Calculated properties

We ran rigid-ion Morse (force field) on Sc₂GeSiO₇ (space group Cm) (+3% isotropic strain within the (001) plane) and found that its mean atomic volume is 12.5 A^3/atom.
When GeScGa₃Te₇ (space group P3m1) is calculated with r²SCAN+rVV10, the density of states within about 0.4 eV of the Fermi energy is 0.311 states/eV per atom.
We ran PBEsol on Ta₃Te₄ (space group P6₃/m) and found that its density of states within about 0.4 eV of the Fermi energy is 0.376 states/eV per atom.
We ran LDA on BaSrHfZrO6 (space group F-43m) and found that its calculated lowest direct bandgap is 3.255 eV.
When In₈Co₂AuAg (space group P422) is calculated with PBEsol (remark: doubtful), the density of states within about 0.4 eV of the Fermi energy is 0.672 states/eV per atom.
When Hf3N2O3 (space group Cmcm) (-2.25% uniaxial strain along [100], other dimensions held) is calculated with PBE, the calculated energy band gap is 3.40 eV.
We ran PET-OMat-S+D3(BJ) (machine-learned potential) on GaIn₃S₄ (space group P3m1) (using the In₃GaSe₄ cell parameters) and found that its bulk modulus is 7 GPa.
We ran PBE on NiCo₃Si₈ (space group Cmmm) (+2% axial strain in the [100] direction) and found that its lattice parameter along the a axis is 7.755 Å, its b lattice parameter is 10.62 Å, its lattice parameter c is 3.788 Å, its mass density is 4.899 g/cm^3, its mean distance to the closest neighbouring atom is 2.320 Å and its d_min(Co–first shell) is 2.316 Å.
We ran r2SCAN on Sn₂Cd₂Se₃S (space group I4/mmm) (pressure: 1 GPa) and found that its mean atomic volume is 24.0 A^3/atom.
When HfZrO4 (space group P-4m2) (+2.4% biaxial strain in the (100) plane, other dimensions held) is calculated with PBE, the mean distance to the closest neighbouring atom is 2.068 Å, the d_min(Hf–first shell) is 2.058 Å and the longest center-to-vertex distance in the Hf coordination polyhedron is 2.079 Å.
We ran RPBE on PtIrSi₂ (space group P2₁/m) (-1.5% isotropic strain within the (100) plane) and found that its density of states within about 0.2 eV of the Fermi energy is 0.154 states/eV per atom.
When InSc₂BiN₄ (space group P4/mmm) (+2% isotropic strain within the (001) plane) is calculated with PBEsol, the lattice parameter along the a axis is 4.770 Å, the lattice parameter c is 4.660 Å, the mass density is 7.357 g/cm^3, the mean distance to the closest neighbouring atom is 2.330 Å, the d_min(Sc–first shell) is 2.330 Å and the longest center-to-vertex distance in the Sc coordination polyhedron is 2.385 Å.
We ran vdW-DF2 on CuSrSb (space group P6₃/mmc) (+3% isotropic strain within the (0001) plane) and found that its mean atomic volume is 30.1 A^3/atom.
When rock-salt SiC is calculated with optB86b-vdW (remark: doubtful: it includes the strain energy of another functional's geometry), the ΔEf is 0.45 eV per atom. As measured, SiC (phase not stated) has a formation enthalpy of -65.3 kJ/mol, or -0.338 eV/atom (298 K).
When Ca₃AsCl₃ (space group Pm3̄m) is calculated with PBE0@PBE, the calculated lowest direct bandgap is 3.543 eV.
We ran PET-MAD-S 1.6 (machine-learned potential) on AgLiB₂H₈ (space group P3m1) and found that its mean atomic volume is 10.0 A^3/atom.
When Pd₂Ir₂GeSi (space group P3m1) (+0.5% isotropic strain within the (101̄0) plane) is calculated with MACE-MPA-0 (machine-learned potential), the energy relative to the unstrained structure is 0.366 meV/atom and the average of the two in-plane principal stresses (tension taken as positive) is 0.779 GPa.
When PdNi (space group P3̄m1) (-1% axial strain in the [112̄0] direction) is calculated with PBE, the magnetization M is 0.47 μB per atom.
We ran PBEsol on AlNiCoTi (space group P4mm) and found that its mean atomic volume is 12.3 A^3/atom.
We ran PET-OMat-S (machine-learned potential) on NiCo₂PtSi₄ (space group Pm) and found that its lowest zone-center optical phonon frequency (negative if imaginary) is 109.7 1/cm.
When gamma-InSe (space group R3m) is calculated with PBE+D3(BJ), the bulk modulus is 27 GPa. Measurements on it find a bulk modulus of 34.6 GPa (the Reuss average, a lower bound, from the elastic constants).
When HfLi₈O₆ (space group R3̄) is calculated with SevenNet-l3i5+D3(BJ) (machine-learned potential), the mean atomic volume is 8.7 A^3/atom.
When ZrAl₂PbO₆ (space group R32) is calculated with r2SCAN (remark: doubtful: it includes the strain energy of another functional's geometry), the ΔEf is -2.87 eV per atom.
We ran PBE+U on MnMg₂O₄ (space group Pbam) and found that its maximum site-projected spin moment is 3.150 μ_B.
We ran PBE on Ca3PSb (space group Pmm2) (-0.75% biaxial strain in the (010) plane) (remark: without LO-TO splitting) and found that its ω_max(Γ) is 266 1/cm.
We ran PET-OMat-S (machine-learned potential) on HgCdTe₂ (space group P4̄m2) and found that its Hill-averaged shear modulus GH is 13.28 GPa, its modulus of elasticity (Hill average) is 35.12 GPa, its C11 is 55.20 GPa, its C12 is 16.07 GPa, its C13 is 27.72 GPa and its C33 is 42.70 GPa.
When InCr2SbO8 (space group C2/c) is calculated with PBE+U, the mean atomic volume is 10.8 A^3/atom.
We ran PBEsol on AlIrRuTi (space group P4mm) (-1% axial strain in the [110] direction) and found that its average transverse strain is 0.265 %.
We ran SevenNet-0 (machine-learned potential) on InAlO3 (space group R32) (+1.5% uniaxial strain along [0001]) and found that its mean atomic volume is 11.0 A^3/atom.
We ran r2SCAN on YSc4N5 (space group Immm) (-1.6% biaxial strain in the (001) plane) and found that its longest center-to-vertex distance in the Sc coordination polyhedron is 2.328 Å and its εzz (z normal to the (001) plane) is 0.780 %.
When CdPbTe₂ (space group C2/m) (-1.5% isotropic strain within the (001) plane) is calculated with MACE-MPA-0 (machine-learned potential), the energy relative to the unstrained structure is 3.353 meV/atom and the average of the two in-plane principal stresses (tension taken as positive) is -1.143 GPa.
We ran PBEsol on SnNiRhMn (space group F4̄3m) and found that its magnetization M is 1.05 μB per atom. Experimentally, SnNiRhMn (L2_1 Heusler, Fm-3m) has a saturation moment per atom of 1.01 μB.